{"compound": "rock-salt SrSe", "space_group": "#225", "system": "at 4 GPa", "method": "DFT (PBE)", "volume [Å³/atom]": 29, "experimental value": "SrSe (Fm-3m) at ambient pressure: volume = 30.23 Å³/atom (diffraction)"}